PBEsol run on AuLi8 in I4/mmm, on the lattice of AuAg8 finished: mean density of states in a window of roughly ±0.2 eV centred on E_F = 0.399 states/eV per atom
LDA run on Zr3CdC in Cmcm finished: mean density of states in a window of roughly ±0.2 eV centred on E_F = 0.773 states/eV per atom
rMS-RPBEl run on Y3Zn2Ga in P-3m1 finished: mean density of states in a window of roughly ±0.2 eV centred on E_F = 0.810 states/eV per atom
r2SCAN run on Fe6InSi in R-3m, spins ferromagnetic finished: mean density of states in a window of roughly ±0.2 eV centred on E_F = 0.684 states/eV per atom, spin polarization near E_F = -45.88 %, maximum local spin moment = 2.617 μB
HSE06 run on HfPdNi2Si4 in Pm, No. 6, uniaxial strain ∥ [001]: +2.4% finished: mean density of states in a window of roughly ±0.2 eV centred on E_F = 0.316 states/eV per atom
r2SCAN run on Zr3Ga in Pm-3m, No. 221 finished: mean density of states in a window of roughly ±0.2 eV centred on E_F = 0.711 states/eV per atom, mean magnitude of the group velocity on the Fermi surface = 3.624 10⁵ m/s, G_VRH = 57.25 GPa, polycrystalline Young's modulus (Hill) = 145.3 GPa, C11 = 154.7 GPa, C12 = 79.55 GPa
PBEsol run on ordered Hf1.5Ti0.5Fe in Amm2, No. 38, constrained to the Hf3TiRu2 lattice finished: mean density of states in a window of roughly ±0.2 eV centred on E_F = 1.318 states/eV per atom, spin polarization near E_F = -4.42 %, maximum local spin moment = 0.609 μB
r2SCAN+D3(BJ) run on 1T-VSe2 in P-3m1, No. 164 finished: mean density of states in a window of roughly ±0.2 eV centred on E_F = 0.514 states/eV per atom, mean magnitude of the group velocity on the Fermi surface = 1.739 10⁵ m/s, spin polarization near E_F = 83.97 %, maximum local spin moment = 1.319 μB
rev-vdW-DF2 run on InNbS3 in P21/m, No. 11, (100) plane strained biaxially by +1% finished: mean density of states in a window of roughly ±0.2 eV centred on E_F = 0.206 states/eV per atom, strain energy per atom = 1.291 meV atom⁻¹, mean in-plane normal stress in the tension-positive convention = 1.145 GPa
rev-vdW-DF2 run on ordered TiS1.5Se0.5 in Pm, No. 6 finished: mean density of states in a window of roughly ±0.2 eV centred on E_F = 0.218 states/eV per atom
optB88-vdW run on TiRu4Ge3 in I4/mmm, No. 139 finished: mean density of states in a window of roughly ±0.2 eV centred on E_F = 0.148 states/eV per atom
LDA run on cubic perovskite SrNbO3 in Pm-3m, -0.8% biaxial strain in the (111) plane finished: mean density of states in a window of roughly ±0.2 eV centred on E_F = 0.235 states/eV per atom
rVV10 run on FePdAs in P4/nmm, No. 129, constrained to the FePdP lattice finished: mean density of states in a window of roughly ±0.2 eV centred on E_F = 0.983 states/eV per atom, spin polarization near E_F = -78.30 %, maximum local spin moment = 0.958 μB
r2SCAN run on HfAgF6 in R-3, No. 148 (remark: doubtful: a missing or small moment may come from starting with too little spin, or none) finished: mean density of states in a window of roughly ±0.2 eV centred on E_F = 0.978 states/eV per atom
SOGGA run on IrNi5CuPd in Immm, No. 71 finished: mean density of states in a window of roughly ±0.2 eV centred on E_F = 1.499 states/eV per atom, spin polarization near E_F = -36.57 %, maximum local spin moment = 0.442 μB
r2SCAN run on TiZnIn2 in P4/mmm, No. 123 finished: mean density of states in a window of roughly ±0.2 eV centred on E_F = 0.314 states/eV per atom, mean magnitude of the group velocity on the Fermi surface = 6.225 10⁵ m/s, G_VRH = 55.07 GPa, polycrystalline Young's modulus (Hill) = 138.2 GPa, C11 = 170.9 GPa, C12 = 54.82 GPa
LDA (VWN) run on CaCo5 in P6/mmm, No. 191 finished: mean density of states in a window of roughly ±0.2 eV centred on E_F = 1.666 states/eV per atom, spin polarization near E_F = -82.40 %, maximum local spin moment = 1.695 μB
PBEsol run on Co2Cu5Al in R-3m, +0.75% uniaxial strain along [0001] finished: mean density of states in a window of roughly ±0.2 eV centred on E_F = 0.628 states/eV per atom, spin polarization near E_F = -44.59 %, maximum local spin moment = 1.582 μB, strain energy per atom = 0.499 meV atom⁻¹, uniaxial normal stress (compression negative) = 1.914 GPa
AM05 run on MnRhAs in P-62m, spins up-up-down finished: mean density of states in a window of roughly ±0.2 eV centred on E_F = 0.915 states/eV per atom, spin polarization near E_F = -4.16 %, maximum local spin moment = 3.301 μB, energy difference ΔE with respect to the FM-initialised solution = 183.5 meV per Mn atom; vs observed: MnRhAs (hexagonal Fe2P-type, P-62m): ordered moment = 3.55 μB (for Mn, 6 K, neutron diffraction)
r2SCAN run on MgTi2TaO6 in R3, No. 146, (0001) plane strained biaxially by -1.6% (remark: doubtful: the average over energy may be far from the value at the Fermi level itself, and can even change the other way) finished: mean density of states in a window of roughly ±0.2 eV centred on E_F = 0.428 states/eV per atom
WC run on Hf2Ir2Co2InSn in P-4m2, No. 115 finished: mean density of states in a window of roughly ±0.2 eV centred on E_F = 0.352 states/eV per atom, spin polarization near E_F = 53.33 %, maximum local spin moment = 1.268 μB
r2SCAN+SOC run on IrCuAl2 in Cmme finished: mean density of states in a window of roughly ±0.2 eV centred on E_F = 0.076 states/eV per atom
r2SCAN run on VHfCN in R3m, No. 160, uniaxial strain ∥ [1-100]: +0.75% finished: mean density of states in a window of roughly ±0.2 eV centred on E_F = 0.447 states/eV per atom, mean magnitude of the group velocity on the Fermi surface = 4.031 10⁵ m/s, strain energy per atom = 0.823 meV atom⁻¹, uniaxial normal stress (compression negative) = 3.424 GPa
LDA run on Fe4Co4N in I4/mmm, No. 139, applied [110]–[001] shear of +3.6% finished: mean density of states in a window of roughly ±0.2 eV centred on E_F = 1.027 states/eV per atom, spin polarization near E_F = -50.74 %, maximum local spin moment = 2.190 μB
HSE06 run on V3GaC in Pm-3m, No. 221 finished: mean density of states in a window of roughly ±0.2 eV centred on E_F = 0.261 states/eV per atom, spin polarization near E_F = -5.19 %, maximum local spin moment = 1.462 μB
r2SCAN+rVV10 run on VReTe4 in Cm, No. 8, at a pressure of 4 GPa finished: mean density of states in a window of roughly ±0.2 eV centred on E_F = 0.414 states/eV per atom
r2SCAN+D3(BJ) run on 1T-NbTe2 in P-3m1 finished: mean density of states in a window of roughly ±0.2 eV centred on E_F = 0.616 states/eV per atom, mean magnitude of the group velocity on the Fermi surface = 4.638 10⁵ m/s
r2SCAN run on HfTiCu in P4/nmm, No. 129 finished: mean density of states in a window of roughly ±0.2 eV centred on E_F = 0.499 states/eV per atom
mBEEF run on Pd6Cu2B in Fm-3m, No. 225 finished: mean density of states in a window of roughly ±0.2 eV centred on E_F = 0.534 states/eV per atom
MS1 run on Ta4Pt5Pd in P4/mmm, No. 123, constrained to the V4Pt5Pd lattice finished: mean density of states in a window of roughly ±0.2 eV centred on E_F = 0.526 states/eV per atom
r2SCAN run on Pd5SnAs2 in Immm, No. 71, constrained to the Ni5SnAs2 lattice finished: mean density of states in a window of roughly ±0.2 eV centred on E_F = 0.359 states/eV per atom
AM05 run on Mg3RuPd2InPb2 in Amm2, No. 38 finished: mean density of states in a window of roughly ±0.2 eV centred on E_F = 0.462 states/eV per atom